DFT results

DFT-r2SCAN predicts that In4PSb3 in R3m (-3% biaxial strain in the (0001) plane) has a frequency of the lowest Γ-point optical mode (negative values denote imaginary frequencies) of 28.68 cm^-1.
DFT-PBEsol predicts that zinc-blende scandium(III) nitride has an average electronic part of the relative permittivity of 6.736, a zero-frequency electronic refractive index (directional average) of 2.595 and a double refraction (ne − no) of 0.000. Experimentally, ScN (Fm-3m) has an electronic permittivity of 8.3 (film, spectroscopic ellipsometry) and a refractive index of 2.46.
DFT-PBEsol predicts that barium aluminum telluride (BaAl2Te4) in Cccm, no. 66 has an effective mass of electrons of 0.30 mₑ.
DFT-r2SCAN predicts that scandium zirconium tin nitride (ScZrSnN) in P-3m1, no. 164 (at the lattice parameters of ScTiSnN) has an average distance from each atom to its closest neighbor of 2.391 Å and an average of the 3 shortest interatomic distances from the Zr site of 2.234 Å.
DFT-HSE06 gives Ti2N in Pnnm (on the lattice of Hf2N) a density of states within about 0.2 eV of the Fermi energy of 0.434 states/eV per atom.
DD-r2SCANH predicts that strontium magnesium oxide (SrMgO4) in C2, no. 5 has a calculated direct band gap of 7.242 eV.
MACE-MPA-0 (machine-learned potential) gives Hf2NSe in R3m a heat of formation of -1.4 eV/atom.
DFT-HSE06 gives ytterbium niobium oxide (Yb6NbO12) in R-3, no. 148 a calculated energy gap of 0.0 eV.
DFT (LDA) predicts that SrNiSO6 in P312, no. 149 has a B0 of 142 GPa.
DFT (LDA) predicts that MgIr3 in Imm2 (-2.25% biaxial strain in the (001) plane) has a V/N of 14 Å3/atom.
SevenNet-0 (machine-learned potential) predicts that Cd3PbSe4 in R3m (remark: without LO-TO splitting) has a highest-frequency Γ mode without LO–TO splitting of 176 cm^-1.
DFT-r2SCAN gives BaSr2CaSe3S in Pm, no. 6 a mean separation ⟨d⟩ between selenium and its 6 closest neighbors of 3.135 Å and a mean separation ⟨d⟩ between sulfur and its 6 closest neighbors of 3.089 Å.
DD-r2SCANH gives 27R-carborundum (uniaxially strained by +2% along [0001]) a calculated energy gap of 3.2 eV. Experiment gives SiC (4H, P63mc) a band gap of 3.28 eV (p-type).
DFT-PBEsol predicts that intermetallic CuAl5 in C2/m, no. 12 (remark: without LO-TO splitting) has a highest-frequency Γ mode without LO–TO splitting of 358 cm^-1.
DFT-r2SCAN predicts that scandium telluride (Sc2Te) in I4/mmm, no. 139 has a density of states within about 0.2 eV of the Fermi energy of 0.910 states/eV per atom.
r2SCAN-L predicts that hafnium niobium vanadium sulfide (Hf2Nb3V3S12) in P1, no. 1 has a calculated energy gap of 0.6 eV.
DFT-PBEsol predicts that niobium palladium antimonide (NbPd6Sb) in P4/mmm, no. 123 has a frequency of the lowest Γ-point optical mode (negative values denote imaginary frequencies) of 78.71 cm^-1, an ab-plane electron-phonon resistivity at 300 K of 40.07 μΩ-cm, a phonon-limited resistivity along the c axis at 300 K of 52.94 μΩ-cm, a dimensionless electron–phonon coupling λel-ph of 0.347 and a conduction-electron mean free path at 300 K of 4.378 nm.
DFT-PBEsol predicts that Be2Si2Bi3Sb in C2 has a Hill shear modulus of 34.08 GPa, a polycrystalline Young's modulus (Hill) of 84.48 GPa, a highest Gamma-point phonon wavenumber of the calculated cell of 488.0 cm^-1, an E_mix (ref. BeSiSb2 and BeSiBi2, both I-42d) of 0.893 meV atom⁻¹, a Hill-averaged Poisson ratio of 0.239 and a longitudinal wave speed cL in a polycrystal of 3.896 km s⁻¹.
DFT-r2SCAN gives tantalum molybdenum vanadium carbide (Ta2Mo3VC3) in P3m1, no. 156 (at the lattice parameters of Ta2Nb3VC3) an ab-plane electron-phonon resistivity at 300 K of 34.01 μΩ-cm, a phonon-limited resistivity along the c axis at 300 K of 55.59 μΩ-cm, a dimensionless electron–phonon coupling λel-ph of 0.471 and a conduction-electron mean free path at 300 K of 3.919 nm.
DFT-r2SCAN gives A15 V3Ge (uniaxially strained by +1.2% along [110]) a V/N of 13 Å3/atom. In the lab, unstrained V3Ge (Pm-3n) shows a volume of 13.48 Å³/atom (diffraction).
DFT-HSE06 predicts that BaSrLa2Zn4Si4 in C2/m has a heat of formation of -0.6 eV/atom.
optB86b-vdW predicts that calcium palladium phosphide (CaPd2P4) in I4/mmm, no. 139 has a heat of formation of -0.5 eV/atom.
PBEsol+DMFT gives wurtzite-derived Zn3MoN4 a long-time d-shell moment in the paramagnet (maximum over sites) of 0.051 μB and a largest instantaneous d-electron local moment of 1.652 μB.
HSEsol gives titanium silicide (Ti3Si) in Pm-3m, no. 221 (remark: doubtful: the average over energy may be far from the value at the Fermi level itself, and can even change the other way) a density of states within about 0.2 eV of the Fermi energy of 0.782 states/eV per atom.